Formula  System  Theory  Volume [Å³/atom]  expt.
CaC2-type BaO₂  -1.2% biaxial strain in the (001) plane  r2SCAN  16  unstrained BaO2 (I4/mmm): volume 16.52 Å³/atom (diffraction)